DFT results

DFT-PBEsol predicts that Bi1 Na2 O4 Y1 [P2/m] (under an applied pressure of 5 GPa) has a calculated direct gap Eg,dir of 2.436 eV.
DSH predicts that F6 Ga1 Ge1 Tl1 [P3] has a calculated direct gap Eg,dir of 7.966 eV.
DFT-HSE06 predicts that Ba1 N2 Zr1 [I-42d] has a calculated direct gap Eg,dir of 3.158 eV. In the lab, Ba1 N2 Zr1 (P4/nmm) shows a smallest direct gap of 1.99 eV (298 K, diffuse reflectance).
DFT-HSE06 predicts that Al1 In3 N1 P3 [Cm] has a calculated direct gap Eg,dir of 0.491 eV.